crystal; symmetry; system; method; remark; result; observed
Hf3ZrMo6Cr2; R3m, #160; -; MACE-MPA-0 (machine-learned potential); -; bulk elastic modulus 180 GPa; -
Y2S3; Fddd; -; hybrid DFT (HSE06); -; calculated lowest direct bandgap 2.819 eV; Y2S3 (monoclinic, P21/m): band gap 2.58 eV
YMnFeGe2; I-4m2; -; DFT (PBEsol); -; "density of states within about 0.4 eV of the Fermi energy 0.621 states/eV per atom; spin polarization near EF -22.83 %; largest local spin magnetic moment μ_spin 2.301 μB"; -
RbSnSe2F; P21/m, #11; -; DFT (r2SCAN); -; heat of formation -1.5 eV per atom; -
ScY2AlN4; P2/m; -; DFT (PBEsol); -; heat of formation -1.6 eV per atom; -
LaRhNiZn; R3m; -; PET-OMat-S (machine-learned potential); -; "elastic modulus C44 16.77 GPa; ν (Hill average) 0.304; polycrystalline longitudinal sound velocity 3.599 km s⁻¹; shear sound speed (polycrystalline) 1.909 km s⁻¹; Debye temperature (elastic) 236.2 K"; -
CdGa2Te4; R-3m, #166; -; r2SCAN+D3(BJ); -; atomic volume 31 A^3/atom; CdGa2Te4 (I-4): volume 31.32 Å³/atom (diffraction)
KPbTlBr6; P312, #149; -; hybrid DFT (HSE06); -; atomic volume 39 A^3/atom; -
MgAl2SiO6; R-3, #148; -; DFT (PBEsol); -; "elastic modulus C13 71.69 GPa; elastic modulus C33 427.4 GPa; elastic modulus C44 105.4 GPa; ν (Hill average) 0.220; polycrystalline longitudinal sound velocity 10.03 km s⁻¹; shear sound speed (polycrystalline) 6.009 km s⁻¹"; -
LiAgCl2; P-4m2, #115; -; MGGAC; -; effective mass of electrons 0.45 m₀; -
Mg2Si; P-62m, #189; -; DFT (r2SCAN); -; atomic volume 19 A^3/atom; Mg2Si (Fm-3m): volume 21.22 Å³/atom (diffraction)
Al4P2AsSb; R3m, #160; at 4 gigapascals; r2SCAN+D3(BJ); -; atomic volume 22 A^3/atom; -
Cs2NaAuO; P4/mmm, #123; -; DFT (PBEsol); -; effective mass of electrons 0.27 m₀; -
W3Mo5; Im-3m, #229; -; DFT (PBEsol); -; atomic volume 15 A^3/atom; -
CdZn2SSe2; Cm, #8; -; r2SCAN+D3(BJ)-ATM; -; effective mass of electrons 0.13 m₀; -
Ga2Sb; P63/mmc, #194; uniaxial strain ε = +2.4% along [0001]; DFT (PBEsol); -; atomic volume 22 A^3/atom; -
AlN; P42/mnm; -1% biaxial strain in the (110) plane; B3PW91; -; calculated band gap Eg 5.7 eV; unstrained AlN (P63mc): band gap 6.02 eV (298 K, direct)
MgHgS2; R3m, #160; at 4 gigapascals; DFT (r2SCAN); -; atomic volume 23 A^3/atom; -
MgCd2S2Te; Imm2, #44; -; DFT (PBEsol); -; atomic volume 27 A^3/atom; -
Sr2TeH2; I4/mmm, #139; lattice parameters set to Ca2TeH2 values; DFT (PBEsol); -; calculated band gap Eg 1.4 eV; -
MoMn2Pt; P4/mmm, #123; -; TM; doubtful: it relaxed to a cell whose proportions differ from the given one's by over 8%; atomic volume 14 A^3/atom; -
MgZr6Sn; P-6m2, #187; -; DFT (PBEsol); without LO-TO splitting; maximum zone-center phonon frequency (no LO-TO splitting) 266 cm^-1; -
Li9NSe3; Pm-3m, #221; -; hybrid DFT (HSE06); -; heat of formation -1.1 eV per atom; -
MgScPt; I4mm, #107; lattice parameters set to MgScNi values; optPBE-vdW; -; calculated band gap Eg 0.0 eV; -
Pt4Al3GaGe4; P-43m, #215; -; r2SCAN+SOC; -; atomic volume 17 A^3/atom; -
RaPbSO6; P312, #149; -; mTASK; -; effective mass of electrons 0.59 m₀; -
ZnInAsS; R3m; -; PET-OMAD-S (machine-learned potential); without LO-TO splitting; maximum zone-center phonon frequency (no LO-TO splitting) 274 cm^-1; -
Pt4Pb; I4/m; -; HSE12s; -; "density of states within about 0.2 eV of the Fermi energy 0.486 states/eV per atom; elastic modulus C11 237.4 GPa; elastic modulus C12 207.6 GPa; elastic modulus C13 193.2 GPa; elastic modulus C33 220.7 GPa; elastic modulus C44 7.50 GPa"; -
Zr2Cu2GeSiSb2; P-4m2, #115; -; DFT (PBEsol); -; electron-phonon resistivity at 300 K 30 uOhm cm; -
α-PbO; -; uniaxial strain ε = -0.8% along [100]; CAM-B3LYP; -; calculated band gap Eg 4.5 eV; unstrained PbO (tetragonal alpha-PbO, P4/nmm): band gap 1.9 eV (optical measurement)
Cu2MnSiSe4; I-42m, #121; under biaxial strain of +0.8% in the (001) plane; M06-SX; -; largest local spin magnetic moment μ_spin 4.556 μB; -
TlAsF6; R-3, #148; under biaxial strain of -3% in the (11-20) plane; PET-OMat-S (machine-learned potential); -; atomic volume 16 A^3/atom; -